- Cd4Se3S in Pm-3m: PET-OMAD-S (machine-learned potential) volume 21.7 Å³/atom
- Hg<sub>4</sub>TeSe<sub>2</sub>S in P-42m, no. 111: PW91 volume 31.8 Å³/atom
- ordered AlSb<sub>0.25</sub>As<sub>0.75</sub> in P-43m, no. 215, ε<sub>biax</sub> = -0.75% in the (001) plane: GFN1-xTB (tight binding) volume 22.5 Å³/atom
- monoclinic WP<sub>2</sub>: PBE volume 14.8 Å³/atom; vs observed: volume = 14.60 Å³/atom (diffraction)
- hafnium selenide (HfSe<sub>2</sub>) in P2<sub>1</sub>/c, no. 14: PBE volume 23.7 Å³/atom
- Sc<sub>2</sub>Mg intermetallic in P6<sub>3</sub>/mmc, no. 194: PBEsol volume 23.3 Å³/atom
- NiAs-type CrSe in P63/mmc: PBE (remark: not the ground state) volume 18.8 Å³/atom; vs observed: volume = 17.69 Å³/atom (diffraction)
- Co<sub>2</sub>Pd intermetallic in P-3m1, no. 164, uniaxial strain ∥ [0001]: -1.5%: MEAM (force field) volume 12.4 Å³/atom
- ordered Mg<sub>0.5</sub>Zn<sub>0.5</sub>Se in P3m1, no. 156: LAK volume 25.2 Å³/atom
- LaPbAlHfO<sub>6</sub> in F-43m, no. 216: MACE-MPA-0 (machine-learned potential) volume 12.6 Å³/atom
- tetragonal ZrO<sub>2</sub>: AM05 volume 11.2 Å³/atom; vs observed: volume = 11.13 Å³/atom (diffraction)
- W<sub>3</sub>PtS<sub>5</sub>Se<sub>3</sub> in P3m1, no. 156: rev-vdW-DF2 volume 19.1 Å³/atom